LaPdO4 (P-1, no. 2) by DFT-PBEsol -> calculated density 6.217 g/cc, average nearest-neighbour interatomic distance 1.845 Å, cell length a 3.923 Å, lattice constant b 3.981 Å, lattice parameter c 6.071 Å, mean bond length between the Pd site and its 4 nearest neighbours 1.959 Å
CrPt3 (I4/mmm, no. 139), spins alternating (110) planes by DFT-PBEsol -> calculated density 18.36 g/cc, average nearest-neighbour interatomic distance 2.714 Å
CO2 (Pa-3, no. 205) by HSE06+D3 -> calculated density 1.593 g/cc, average nearest-neighbour interatomic distance 1.162 Å, cell length a 5.683 Å, shortest distance between carbon and a neighbouring atom 1.162 Å; vs experiment: density = 1.53 g/cm³ (solid, solid), a = 5.624 Å (dry ice, cubic, 150 K)
K2IrCl2Br4 (I4/mmm) by DFT-r2SCAN -> calculated density 4.217 g/cc, average nearest-neighbour interatomic distance 2.668 Å, cell length a 7.315 Å, lattice parameter c 9.726 Å, mean bond length between the K site and its 12 nearest neighbours 3.587 Å
CrFeAl (I4mm, no. 107) by DFT-PBEsol -> calculated density 6.538 g/cc, average nearest-neighbour interatomic distance 2.401 Å, cell length a 2.754 Å, lattice parameter c 9.031 Å, mean bond length between the Cr site and its 12 nearest neighbours 2.557 Å
SrLiSeF (P4/nmm, no. 129) by DFT-PBEsol -> calculated density 4.295 g/cc, average nearest-neighbour interatomic distance 2.507 Å, cell length a 4.071 Å, lattice parameter c 8.982 Å, mean bond length between the Li site and its 4 nearest neighbours 2.549 Å
TaB3 (R-3m, no. 166) by DFT-r2SCAN -> calculated density 9.919 g/cc, average nearest-neighbour interatomic distance 1.869 Å, cell length a 3.043 Å, lattice parameter c 26.73 Å, mean bond length between the Ta site and its 10 nearest neighbours 2.389 Å
Mg2Cd3InCu2 (C222, no. 21) by DFT-r2SCAN -> calculated density 7.116 g/cc, average nearest-neighbour interatomic distance 2.899 Å, cell length a 6.056 Å, lattice constant b 7.773 Å, lattice parameter c 6.224 Å, mean bond length between the In site and its 12 nearest neighbours 2.978 Å
Au4BSi (C2/m, no. 12) by DFT-r2SCAN -> calculated density 13.23 g/cc, average nearest-neighbour interatomic distance 2.195 Å, cell length a 5.868 Å, lattice constant b 6.111 Å, lattice parameter c 5.992 Å, β (conventional cell) 105.0 degrees
Au8Ag (I4/mmm, no. 139), -1% uniaxial strain along [110] by DFT-r2SCAN -> calculated density 17.65 g/cc
Ca2ZrTaO6 (Fm-3m, no. 225) by DFT-r2SCAN -> calculated density 5.597 g/cc, average nearest-neighbour interatomic distance 2.168 Å, cell length a 8.103 Å, mean bond length between the Ca site and its 12 nearest neighbours 2.865 Å
Ca2Ni3Ga (R-3m) by DFT-r2SCAN -> calculated density 5.614 g/cc, average nearest-neighbour interatomic distance 2.660 Å, cell length a 5.260 Å, lattice parameter c 12.07 Å, mean bond length between the Ni site and its 12 nearest neighbours 2.797 Å
Ag2Cd3Sn (C2/m) by DFT-r2SCAN -> calculated density 8.956 g/cc, average nearest-neighbour interatomic distance 2.988 Å, cell length a 9.793 Å, lattice constant b 4.321 Å, lattice parameter c 6.162 Å, β (conventional cell) 107.2 degrees
ZrVCu2Sn4 (P4mm, no. 99) by DFT-PBEsol -> calculated density 8.364 g/cc, average nearest-neighbour interatomic distance 2.741 Å, cell length a 4.050 Å, lattice parameter c 9.006 Å, mean radius of the first coordination shell around the tin site 2.908 Å
CrPt (Pmma) by DFT-r2SCAN (remark: not the ground state; doubtful) -> calculated density 15.49 g/cc, average nearest-neighbour interatomic distance 2.598 Å, cell length a 4.242 Å, lattice constant b 2.639 Å, lattice parameter c 4.732 Å, mean bond length between the Cr site and its 12 nearest neighbours 2.647 Å
Au2C3S3 (P-1, no. 2) by DFT-PBEsol -> calculated density 6.309 g/cc, average nearest-neighbour interatomic distance 1.772 Å, cell length a 4.369 Å, lattice constant b 8.330 Å, lattice parameter c 8.918 Å
alpha-Sn by DFT-r2SCAN -> calculated density 5.573 g/cc, average nearest-neighbour interatomic distance 2.843 Å, cell length a 6.565 Å, mean bond length between the Sn site and its 4 nearest neighbours 2.843 Å; vs experiment: density = 5.769 g/cm³ (gray, cubic, 298 K), a = 6.489 Å (alpha)
half-Heusler LuNiSb (F-43m, no. 216) by DFT-PBEsol -> calculated density 9.983 g/cc, average nearest-neighbour interatomic distance 2.678 Å, cell length a 6.184 Å, mean bond length between the Lu site and its 4 nearest neighbours 2.678 Å; vs experiment: a = 6.226 Å (295 K, powder X-ray diffraction)
CrCo5 (Cmmm) by DFT-PBEsol (remark: doubtful) -> calculated density 9.225 g/cc, average nearest-neighbour interatomic distance 2.441 Å, cell length a 3.465 Å, lattice constant b 10.38 Å, lattice parameter c 3.470 Å, mean bond length between the Co site and its 12 nearest neighbours 2.450 Å
TiVO4 (Cmmm, no. 65) by DFT-PBEsol -> calculated density 4.488 g/cc, average nearest-neighbour interatomic distance 1.920 Å
ordered ZnS0.5Se0.5 (I-42d, no. 122) by DFT-PBEsol -> calculated density 4.835 g/cc, average nearest-neighbour interatomic distance 2.354 Å, cell length a 5.498 Å, lattice parameter c 10.99 Å, mean bond length between the Zn site and its 4 nearest neighbours 2.381 Å
NaAuSe (P63/mmc) by DFT-PBEsol (remark: doubtful) -> calculated density 7.321 g/cc, lattice parameter c 8.138 Å
TiWMoSe6 (P3m1, no. 156) by r²SCAN+rVV10 -> calculated density 7.012 g/cc, average nearest-neighbour interatomic distance 2.538 Å, cell length a 3.360 Å, lattice parameter c 19.41 Å, mean bond length between the Ti site and its 6 nearest neighbours 2.535 Å
CoPdSi2 (P2_1, no. 4) by DFT-r2SCAN -> calculated density 7.511 g/cc, average nearest-neighbour interatomic distance 2.380 Å, cell length a 4.598 Å, lattice constant b 4.620 Å, lattice parameter c 4.614 Å, β (conventional cell) 91.95 degrees
Sr2PbS3 (Immm, no. 71) by DFT-HSE06 -> calculated density 4.867 g/cc, average nearest-neighbour interatomic distance 3.001 Å, cell length a 4.256 Å, lattice constant b 6.001 Å, lattice parameter c 12.79 Å, mean bond length between the Pb site and its 6 nearest neighbours 3.014 Å
Dy2Si2O7 (C2/m, no. 12) by DFT-PBEsol -> calculated density 5.716 g/cc, average nearest-neighbour interatomic distance 1.746 Å, cell length a 6.881 Å, lattice constant b 8.967 Å, lattice parameter c 4.742 Å, β (conventional cell) 101.7 degrees; vs experiment: Dy2Si2O7 (type B (triclinic), P-1): density = 6.09 g/cm³ (powder, X-ray density)
Sr2Ir2Al7Cd (P2/m) by DFT-r2SCAN -> calculated density 5.784 g/cc, average nearest-neighbour interatomic distance 2.643 Å, cell length a 7.386 Å, lattice constant b 4.111 Å, lattice parameter c 8.162 Å, β (conventional cell) 94.21 degrees
HfZrTaTe6 (R3, no. 146) by r²SCAN+D3(BJ) -> calculated density 7.680 g/cc, average nearest-neighbour interatomic distance 2.830 Å, cell length a 6.698 Å, lattice parameter c 20.30 Å, mean bond length between the Te site and its 3 nearest neighbours 2.855 Å
Na2LaReN4 (I-4, no. 82) by DFT-r2SCAN -> calculated density 5.067 g/cc, average nearest-neighbour interatomic distance 2.053 Å, cell length a 5.375 Å, lattice parameter c 9.691 Å, mean bond length between the Na site and its 4 nearest neighbours 2.458 Å
CoB (P-6m2, no. 187) by DFT-r2SCAN -> calculated density 7.076 g/cc, average nearest-neighbour interatomic distance 2.021 Å, cell length a 2.748 Å, lattice parameter c 2.503 Å, mean bond length between the Co site and its 6 nearest neighbours 2.021 Å; vs experiment: CoB (Pnma): density = 7.25 g/cm³ (single crystal, 291 K, specific gravity)
NbSe2 (P4_2/mnm, no. 136) by DFT-r2SCAN -> calculated density 5.909 g/cc, average nearest-neighbour interatomic distance 2.548 Å, cell length a 6.356 Å, lattice parameter c 3.490 Å, mean bond length between the Se site and its 3 nearest neighbours 2.578 Å; vs experiment: NbSe2 (hexagonal, P63/mmc): density = 6.3 g/cm³ (298 K)
BaZnMnO4 (Fmm2, no. 42) by DFT-r2SCAN -> calculated density 5.635 g/cc, average nearest-neighbour interatomic distance 2.008 Å, cell length a 5.326 Å, lattice constant b 5.329 Å, lattice parameter c 13.36 Å, mean bond length between the Zn site and its 9 nearest neighbours 2.509 Å